{"formula": "C14H18Br2I2N2", "sg": "#2", "xc": "r2SCAN+rVV10", "24 component of the elastic stiffness tensor in Voigt notation [GPa]": -5.5, "25 component of the elastic stiffness tensor in Voigt notation [GPa]": 2.1, "26 component of the elastic stiffness tensor in Voigt notation [GPa]": -5.5, "34 component of the elastic stiffness tensor in Voigt notation [GPa]": -0.1, "35 component of the elastic stiffness tensor in Voigt notation [GPa]": 0.9, "36 component of the elastic stiffness tensor in Voigt notation [GPa]": -1.7}
{"formula": "Cs3Te2S", "sg": "#189", "xc": "r2SCAN+SOC", "valence-band spin splitting [meV]": 0.00, "spin splitting of the conduction band [meV]": 0.00}
{"formula": "YMn6Ga2Sn4", "sg": "#191", "xc": "r²SCAN", "unscreened free-carrier plasma energy ħω_p [eV]": 3.78, "smallest principal value of unscreened ħω_p [eV]": 3.30, "lowest plasmon energy [eV]": 14.72, "localised surface plasmon Q factor (−ε1/ε2) for 633 nm light": 0.23, "total solar absorptance of an opaque surface [%]": 39, "visible light transmittance of a 10 nm film [%]": 26}
{"formula": "Mg2Ag2Ga", "sg": "Cmc21", "xc": "r²SCAN", "mean Bader charge on magnesium atoms [e]": 1.53, "mean Bader charge on silver atoms [e]": -1.16, "mean Bader charge on gallium atoms [e]": -0.74}
{"formula": "alpha-DyAl3", "xc": "r²SCAN", "atomic volume [Å³ per atom]": 19.1}
{"formula": "Tl2CuUBr8", "sg": "#10", "xc": "r2SCAN+U", "Cu–Br nearest-neighbor distance [Å]": 2.27, "U–Br nearest-neighbor distance [Å]": 2.71, "Tl–Br nearest-neighbor distance [Å]": 3.23}
{"formula": "La2Rh3GaSi4", "sg": "#115", "xc": "r²SCAN", "unscreened free-carrier plasma energy ħω_p [eV]": 4.19, "smallest principal value of unscreened ħω_p [eV]": 2.48, "lowest plasmon energy [eV]": 15.68, "localised surface plasmon Q factor (−ε1/ε2) for 633 nm light": 0.08, "total solar absorptance of an opaque surface [%]": 43, "visible light transmittance of a 10 nm film [%]": 33}
{"formula": "Mg5PdAu2In2", "sg": "#127", "xc": "r²SCAN", "zz component of the Pd electric-field-gradient tensor in its principal axis system [×10²¹ V/m²]": -7.48, "electric field gradient asymmetry η at the palladium nucleus": 0.00, "magnitude of CQ(Pd) [MHz]": 119, "frequency of the uppermost Pd NQR line [MHz]": 35.8, "zz component of the In electric-field-gradient tensor in its principal axis system [×10²¹ V/m²]": 5.67, "electric field gradient asymmetry η at the indium nucleus": 0.70}
{"formula": "ZnIn2Cl2F2", "sg": "#12", "xc": "r2SCAN+SOC", "valence-band spin splitting [meV]": 0.00, "valence-band spin-splitting strength αv [eV Å]": 0.00, "spin splitting of the conduction band [meV]": 0.00, "SOC-induced spin-splitting parameter α (conduction band) [eV Å]": 0.00}
{"formula": "NbMnGe", "sg": "#129", "observed": "NbMnGe (P-62m): volume = 14.94 Å³/atom (diffraction)", "xc": "r²SCAN", "atomic volume [Å³ per atom]": 15.0}
{"formula": "Mg3CuAu6", "sg": "P21/m", "xc": "r²SCAN", "Cu 3d PDOS at EF (states/eV/Cu atom)": 0.083, "Au 5d PDOS at EF (states/eV/Au atom)": 0.057}
{"formula": "Sc3Zn4Ge2", "sg": "#189", "xc": "r²SCAN", "Sc 3d electron count per atom (filled states)": 2.1, "centroid of the occupied Sc 3d PDOS (EF = 0) [eV]": -2.27, "Zn 3d electron count per atom (filled states)": 9.9, "centroid of the occupied Zn 3d PDOS (EF = 0) [eV]": -8.05, "Ge 4s electron count per atom (filled states)": 1.5, "centroid of the occupied Ge 4s PDOS (EF = 0) [eV]": -9.52}